Simulation summary

* Rh4Pt6NiRu [P-1]: PBEsol cell volume per atom 14.0 Å³/atom
* ScOI [C2/m], -1% equibiaxial strain in (100): rVV10 cell volume per atom 22.4 Å³/atom
* Ta7Pd6 [R-3m]: EAM (force field) Hill shear modulus 41.40 GPa, polycrystalline Young's modulus (Hill) 115.9 GPa, C11 274.5 GPa, C12 166.6 GPa, C13 151.2 GPa, C33 256.6 GPa
* Rh5TlAl4 [P4/mmm]: HSE06 (remark: doubtful: it includes the strain energy of another functional's geometry) ΔEf -1.11 eV per atom
* RhBO3 [R-3c]: PET-OMat-S (machine-learned potential) compression modulus 203 GPa
* NaSb [P2_1/c]: PET-OMAD-S (machine-learned potential) cell volume per atom 29.2 Å³/atom [experiment: volume = 29.80 Å³/atom (diffraction)]
* Ni3Ag [Pm-3m]: PBEsol net spin moment 0.37 μB per atom
* ordered MoReS2.5Te0.5Se [Pm], +1.5% [100] uniaxial strain, lateral dimensions fixed: LDA density of states N(E) averaged over approximately EF ± 0.4 eV 0.439 states/eV per atom